At the rSCAN level, hexagonal InAlTi$_4$N$_2$ (space group #187) (periodic 1/1 multilayer) shows an electronic density of states near the Fermi level (within about 0.4 eV) of 0.457 states/eV per atom. At the DFT (PBEsol) level, trigonal Al$_2$In$_2$PNSb$_2$ (space group #156) (periodic 2/2 multilayer) shows a formation energy from the elements of -0.05 eV atom⁻¹. According to GFN1-xTB (tight binding), wurtzite GaAs (space group P63mc) has a cell volume per atom of 24.1 Å³/atom. In experiments on GaAs (F-43m), the volume is 22.59 Å³/atom (diffraction). At the PW91 level, trigonal InBN$_2$ (space group #156) shows a cell volume per atom of 10.9 Å³/atom. At the HSE06@PBE level, a sheet of SnS2 (two layers, turned 180°, S over S) shows a calculated band-gap energy of 2.24 eV. At the DFT-LDA level, tetragonal yttrium oxychloride (space group #129) shows a unit-cell edge length a of 3.828 Å, a unit-cell edge length c of 6.484 Å, a crystal density of 4.907 g/cc, an average distance from each atom to its closest neighbor of 2.458 Å and an average bond length from Y to its 4 closest atoms of 2.212 Å. Experiment gives it a = 3.903, c = 6.597 Å (PbFCl type). At the DFT (PBEsol) level, tetragonal Ru$_4$NbTaTi$_2$ (space group #123) (periodic 2/2 multilayer) shows a crystal density of 10.88 g/cc and an average distance from each atom to its closest neighbor of 2.649 Å. According to SevenNet-l3i5 (machine-learned potential), CuCoNiGe2 (space group Pm) (2 + 2 superlattice) has a Hill shear modulus of 49.86 GPa, a polycrystalline Young's modulus (Hill) of 134.9 GPa, a maximum phonon frequency at Γ (simulation cell) of 292.2 cm-1, a ν$_{VRH}$ of 0.353, a longitudinal wave speed c$_L$ in a polycrystal of 5.125 km/s and a polycrystalline transverse sound velocity of 2.445 km/s. At the Stillinger-Weber (force field) level, trigonal Hg2Zn2SeSTe2 (space group P3m1) (1/1 superlattice) shows a bulk modulus B of 58 GPa. According to PET-OMat-S+D3(BJ) (machine-learned potential), cubic strontium hydride (space group #225) has a bulk modulus B of 36 GPa. When SrH2 (P63/mmc) is measured, the bulk modulus is 42.4 GPa (extrapolated to zero pressure from above about 7 GPa, at room temperature, by x-ray diffraction under compression, on a powder). At the PBE+D3(BJ) level, TaSnSe2S2 (space group P2/m) (2 + 2 superlattice) shows a crystal density of 6.232 g/cc, an average distance from each atom to its closest neighbor of 2.531 Å, a unit-cell edge length a of 6.665 Å, a lattice constant b of 3.594 Å, a unit-cell edge length c of 11.61 Å and an interaxial angle β in the conventional cell of 91.22 deg. According to DFT (PBE), rock-salt cesium chloride (space group #225) has a static dielectric constant κ of 6.4. In the lab, CsCl (Pm-3m) shows a static permittivity of 7.2 (infrared reflectivity oscillator fit). According to BLYP, trigonal FeCrCN (space group #156) (periodic 2/2 multilayer) (remark: doubtful: it includes the strain energy of another functional's geometry) has a formation energy from the elements of -0.09 eV atom⁻¹. According to DFT (PBE), In$_{2}$AlGaSb$_{4}$ (space group R3m, no. 160) (1 + 1 superlattice) has a formation energy from the elements of -0.12 eV atom⁻¹. At the DFT-LDA level, a freestanding sheet of indium monosulfide (bilayer, 180° twist, S on top of In) shows a calculated band-gap energy of 1.24 eV. According to MACE-MPA-0 (machine-learned potential), hexagonal WSiC$_2$ (space group #186) has a formation energy from the elements of 0.16 eV atom⁻¹. According to DFT (PBE), tetragonal Mg$_2$AuNi (space group #123) has an electronic density of states near the Fermi level (within about 0.4 eV) of 0.469 states/eV per atom and a maximum phonon frequency at Γ (simulation cell) of 301.7 cm-1. According to DFT (PBEsol), cubic CoFeBeSi (space group #216) has a cell volume per atom of 9.4 Å³/atom. At the PBE+D3(BJ) level, a freestanding sheet of BiSbSe$_3$ (2L, θ = 180°, Se atop Se) shows a unit-cell edge length a of 4.062 Å, an average distance from each atom to its closest neighbor of 2.859 Å, a thickness between the outermost atoms of 17.46 Å and a vertical separation of the two layer centers of 10.49 Å. According to EAM (force field), orthorhombic NiCuPt$_2$Co$_2$ (space group #31) (periodic 2/2 multilayer) has a bulk modulus B of 196 GPa. According to WC, ZrN (space group P63/mmc) has an electronic density of states near the Fermi level (within about 0.4 eV) of 0.263 states/eV per atom. According to BLYP, trigonal MoTiC (space group #156) has an electronic density of states near the Fermi level (within about 0.4 eV) of 0.610 states/eV per atom. At the DFT (PBEsol) level, cubic SrTiO3 (space group Pm-3m) shows an electron effective mass m* of 0.54 m_0. Experimentally, it has an electron mass of 1.8 mₑ (roughly, a density-of-states mass, at light doping, below 9 K, from the electronic specific heat, on Nb-doped single crystals). According to DFT-LDA, a freestanding sheet of SnSSe (bilayer, 180° twist, Se on top of S) (remark: doubtful) has an ionisation energy of 6.43 eV.